* Ba₃HfTi₂O₉ [Pmm2], neutral vacant Ba site (site 2 of 2), 30-atom supercell: GGA-PBE mean outward shift of the defect site's first shell of neighbours 0.030 Å, largest shift of a host atom 0.109 Å
* Na₂Te [Pnma], P incorporated on the Te sublattice, on 1 of 8 sublattice sites: GGA-PBE net spin moment of the cell 1 μB, largest spin moment on one atom 0.236 μB
* Y₂GaInN₄ [R3̄m], neutral In-on-Ga antisite defect, 32-atom supercell: PBE0@PBE calculated widest gap near the Fermi level 3.488 eV, calculated gap between filled and empty levels 3.488 eV
* TaNb₂N₃ [P6̄2m]: PET-OMat-S (machine-learned potential) volume 10.9 Å³/atom
* Hf2Sn2S7Se [Cm], neutral Se-on-S antisite (site 1 of 5), 24-atom cell: LAK calculated widest gap near the Fermi level 0.748 eV, calculated gap between filled and empty levels 0.748 eV
* AlIn₃O₆ [R3], neutral H interstitial defect, 40-atom supercell, referenced to the pure elements: PET-OMat-S+D3(BJ) (machine-learned potential) formation energy 0.71 eV
* Hf₃ZrS₈, 2D form: r²SCAN ionization potential 6.75 eV
* FeB-type TiSi [Pnma]: GGA-PBEsol lattice constant a 6.461 Å, lattice constant b 3.625 Å, lattice constant c 4.967 Å, density 4.336 g/cm³, mean distance to the nearest neighbour 2.470 Å, shortest distance between two atoms 2.394 Å [expt.: a = 6.55, b = 3.64, c = 4.99 Å (published cell of synthetic TiSi, on the paper's own axes), density 4.21 g/cm³ (X-ray)]
* CaF2-type PtGa₂, Au incorporated on the Pt sublattice, on 1 of 8 sublattice sites: GGA-PBEsol (remark: doubtful) substitution energy 0.92 eV
* SnSSe [P3m1], Cl incorporated on the S sublattice (site 2 of 3), on 1 of 12 sublattice sites: r2SCAN+D3(BJ) substitution energy -0.26 eV
* LaNiSi₂(001) surface [Cmcm], 8.2 Å thick: WC calculated band gap 0.00 eV
* NaTmO₂(001) surface [I4₁/amd], 10.3 Å thick: GGA-PBE largest spin moment on one atom 1.805 μB